Simulation summary

Hf1 Pt1 Si2 [No. 31], under biaxial strain of -3.6% in the (001) plane; DFT (PBE); DOS near E_F (about ±0.2 eV) 0.333 states/eV per atom; average in-plane stress (σ_xx + σ_yy)/2 (tensile > 0) -8.312 GPa
LaNdH6 [R-3m], +1.5% biaxial strain in the (0001) plane, other dimensions held; DFT-LDA; DOS near E_F (about ±0.2 eV) 0.790 states/eV per atom; spin polarisation in the vicinity of the Fermi level 96.93 %; largest local spin magnetic moment μ_spin 2.955 Bohr magnetons; ΔE vs. the undeformed cell 2.834 meV atom⁻¹; average in-plane stress (σ_xx + σ_yy)/2 (tensile > 0) 3.373 GPa
platinum (Pt); SCAN; DOS near E_F (about ±0.2 eV) 1.619 states/eV per atom; Fermi-surface average of v_F 4.678 10⁵ m/s; modulus of rigidity (Hill average) 40.28 GPa; aggregate Young's modulus Y (VRH) 115.6 GPa; C11 349.3 GPa; C12 268.1 GPa [lab value: shear modulus 61 GPa (fcc), Young's modulus 173 GPa (293 K, 99.9% Pt), C11 358 GPa (extrapolated to 0 K), C12 245.8 GPa (single crystal, 300 K, inelastic X-ray scattering)]
HfVO4 [Cmmm], +0.75% uniaxial strain along [001]; DFT (PBEsol); DOS near E_F (about ±0.2 eV) 0.564 states/eV per atom; spin polarisation in the vicinity of the Fermi level 99.99 %; largest local spin magnetic moment μ_spin 1.018 Bohr magnetons; ΔE vs. the undeformed cell 0.454 meV atom⁻¹; axial stress under uniaxial loading (tensile positive) 2.251 GPa